B₂NP (Cm), -2.4% [001] uniaxial strain
functional: GFN1-xTB (tight binding)
volume: 10 Å³/atom

WSi2 (P6/mmm)
functional: PET-OMat-S (machine-learned potential)
volume: 14 Å³/atom
measured: WSi2 (I4/mmm): volume 13.48 Å³/atom (diffraction)

InGaAs2 (P3m1)
functional: MACE-MPA-0 (machine-learned potential)
volume: 27 Å³/atom

B1 barium selenide
functional: DFT-PBEsol
volume: 35 Å³/atom
measured: volume 35.94 Å³/atom (diffraction)